Calculated properties

NaCoZr2F11 (space group C2/m) by PBEsol => cell parameter a 9.087 Å, unit cell dimension b 6.713 Å, unit-cell edge length c 7.753 Å, D_calc 3.704 g/cm3, average nearest-neighbor distance 2.035 Å, β angle of the conventional unit cell 116.2 ° [experimental value: a = 9.037, b = 6.7, c = 7.725 Å (diffraction, on the paper's own axes)]
MnCo3B4O12 (space group R-3, no. 148) by PBE+U => cell parameter a 4.615 Å, unit-cell edge length c 28.97 Å
InGaSeTe (space group P-6m2, no. 187) by PBE+D3(BJ) => cell parameter a 4.054 Å, unit-cell edge length c 16.55 Å, D_calc 5.516 g/cm3, average nearest-neighbor distance 2.611 Å
MnCoPtNi5 (space group Pmmm, no. 47), -1% biaxial strain in the (001) plane by PBE => cell parameter a 3.614 Å, unit cell dimension b 5.036 Å, unit-cell edge length c 5.145 Å, D_calc 10.68 g/cm3, average nearest-neighbor distance 2.508 Å, shortest bond length from Ni to its first coordination sphere 2.499 Å
orthorhombic LaLuO3, +1.6% biaxial strain in the (010) plane by PBEsol => cell parameter a 6.075 Å, unit cell dimension b 8.200 Å, unit-cell edge length c 5.876 Å, D_calc 8.211 g/cm3, average nearest-neighbor distance 2.240 Å, shortest bond length from La to its first coordination sphere 2.360 Å
Pt2NCl (space group P-4m2), +1.6% biaxial strain in the (001) plane by PBEsol => cell parameter a 3.086 Å, unit-cell edge length c 6.402 Å, D_calc 11.97 g/cm3, average nearest-neighbor distance 2.123 Å, shortest bond length from N to its first coordination sphere 2.013 Å, distance from nitrogen to the furthest atom in its first coordination sphere 2.013 Å
NiFe (space group P4/mmm) by PBEsol => cell parameter a 2.422 Å, unit-cell edge length c 10.97 Å, D_calc 8.866 g/cm3, average nearest-neighbor distance 2.422 Å [experimental value: NiFe (tetrataenite, P4/mmm): density 8.28 g/cm³]
FeSe (space group Cmme, no. 67), +2.4% biaxial strain in the (001) plane by rev-vdW-DF2 => cell parameter a 5.208 Å, unit cell dimension b 5.304 Å, unit-cell edge length c 5.444 Å, D_calc 5.955 g/cm3, average nearest-neighbor distance 2.338 Å, shortest bond length from Se to its first coordination sphere 2.338 Å [experimental value: FeSe (Cmme): a = 5.309, b = 5.331, c = 5.487 Å (50 K, neutron powder diffraction, on the paper's own axes); unstrained FeSe (P4/nmm): density 6.7 g/cm³ (300 K)]
Sn3N4 (space group I-43d, no. 220), at 15 GPa by r2SCAN => cell parameter a 7.037 Å, D_calc 7.857 g/cm3, average nearest-neighbor distance 2.047 Å, mean Sn-site bond distance (CN = 4) 2.047 Å [experimental value: Sn3N4 (γ, spinel, Fd-3m) at ambient pressure: density 7.42 g/cm³]
NdFeO3 (space group Pm-3m, no. 221), at 20 GPa by PBEsol (remark: not the ground state) => cell parameter a 3.663 Å, D_calc 8.378 g/cm3, average nearest-neighbor distance 1.984 Å, shortest bond length from Nd to its first coordination sphere 2.590 Å, distance from neodymium to the furthest atom in its first coordination sphere 2.590 Å, ΔV/V -8.040 % [experimental value: NdFeO3 (orthorhombic perovskite, Pnma) at ambient pressure: density 6.97 g/cm³ (X-ray density)]
ScGe2SbTe5 (space group P3m1, no. 156), +1% biaxial strain in the (0001) plane by rev-vdW-DF2 => cell parameter a 4.256 Å, unit-cell edge length c 16.93 Å, D_calc 5.940 g/cm3, average nearest-neighbor distance 2.942 Å, shortest bond length from Sc to its first coordination sphere 2.896 Å, distance from scandium to the furthest atom in its first coordination sphere 3.026 Å
Y2Ti2O3S3 (space group P-4m2) by PBEsol => cell parameter a 3.670 Å, unit-cell edge length c 12.30 Å, D_calc 4.185 g/cm3, average nearest-neighbor distance 2.205 Å
Ba2SrCaTi4O12 (space group I4/mmm, no. 139), -2% biaxial strain in the (110) plane by PBEsol => cell parameter a 7.840 Å, unit-cell edge length c 7.676 Å, D_calc 5.534 g/cm3, average nearest-neighbor distance 2.088 Å, shortest bond length from Ca to its first coordination sphere 2.646 Å, distance from calcium to the furthest atom in its first coordination sphere 2.950 Å
CuAu-ordered AlGaAs2, -3% biaxial strain in the (110) plane by PBE => cell parameter a 4.056 Å, unit-cell edge length c 5.564 Å, D_calc 4.481 g/cm3, average nearest-neighbor distance 2.456 Å, shortest bond length from Ga to its first coordination sphere 2.465 Å, distance from gallium to the furthest atom in its first coordination sphere 2.465 Å
CSi7 (space group P3m1), at 6 GPa by PBEsol => cell parameter a 3.556 Å, unit-cell edge length c 12.06 Å, D_calc 2.624 g/cm3, average nearest-neighbor distance 2.144 Å, shortest bond length from Si to its first coordination sphere 1.899 Å, distance from silicon to the furthest atom in its first coordination sphere 2.315 Å
tetragonal perovskite KNbO3, -1.5% uniaxial strain along [110] by r2SCAN => cell parameter a 3.955 Å, unit-cell edge length c 4.136 Å, D_calc 4.622 g/cm3, average nearest-neighbor distance 2.086 Å, shortest bond length from K to its first coordination sphere 2.773 Å, distance from potassium to the furthest atom in its first coordination sphere 2.951 Å [experimental value: unstrained KNbO3 (orthorhombic, Amm2): density 4.621 g/cm³ (single crystal); unstrained KNbO3 (tetragonal perovskite, P4mm): a = 3.997 Å]